Simulation summary

When VPd2 (Immm) (-2.4% uniaxial strain along [001], other dimensions held) is calculated with HSE12s, the density of states within about 0.2 eV of the Fermi level is 0.620 states/eV per atom, the mean Fermi velocity is 5.378 10⁵ m/s, the energy relative to the unstrained cell is 8.126 meV/atom and the uniaxial stress, positive in tension is -8.203 GPa. We ran HSE06 on NiCu2Sn4 (C2/m) and found that its lowest optical phonon at the zone centre (negative if imaginary) is 72.71 cm⁻¹. When Sn2Si3C4Ge (R3m) (at 1.5 GPa) is calculated with PET-OMAD-S (machine-learned potential), the volume is 14.2 Å³/atom. When CuO (F-43m) (+2.4% uniaxial strain along [110]) is calculated with PBEsol (remark: without LO-TO splitting), the highest zone-center phonon is 327 cm-1. In the lab, unstrained CuO (monoclinic tenorite, C2/c) shows a highest zone-centre phonon of 633.5 cm⁻¹ (powder, in situ Raman). We ran r²SCAN+SOC on ScB3N4 (Pm) (remark: doubtful: it includes the strain energy of another functional's geometry) and found that its formation energy is -1.08 eV/atom. We ran PET-OMAD-S (machine-learned potential) on InB3N3As (P3m1) (remark: without LO-TO splitting) and found that its highest zone-center phonon is 1448 cm-1. We ran HSE06 on Cu2CdSiSe2Te2 (Fmm2) and found that its volume is 25.4 Å³/atom. When 2H-NbSe2 (+4.5% shear strain between [1-100] and [0001]) is calculated with r²SCAN+D3(BJ) (remark: without LO-TO splitting), the highest zone-center phonon is 301 cm-1. We ran HSE06 on La2Bi (I4/mmm) and found that its formation energy is -0.92 eV/atom. When CsMgCuSe2 (Cmme) is calculated with MS-B86bl, the formation energy is -0.94 eV/atom. We ran rVV10 on Y2O2BrI (P4mm) (+4.5% shear strain between [110] and [001]) and found that its lowest optical phonon at the zone centre (negative if imaginary) is 60.61 cm⁻¹. We ran HSEsol on pyrite-type RuTe2 (at 1 GPa) and found that its theoretical band gap is 0.68 eV. When RuTe2 (Pa-3) at ambient pressure is measured, the band gap is 0.39 eV (single crystal, optical absorption). When Cd2HgSTe2 (Imm2) is calculated with TASK, the hole mass (harmonic mean over directions) is 0.240 m_e. When CuInAl3GaO8 (R3m) (-1% biaxial strain in the (0001) plane) is calculated with M06, the theoretical band gap is 2.29 eV. When CoSn2 (I4/mcm) (-1.2% uniaxial strain along [100]) is calculated with PET-OMat-S (machine-learned potential), the volume is 18.5 Å³/atom. Experimentally, unstrained CoSn2 (I4/mcm) has a volume of 18.42 Å³/atom (diffraction). When VSi (P2_13) is calculated with PBEsol, the volume is 12.9 Å³/atom.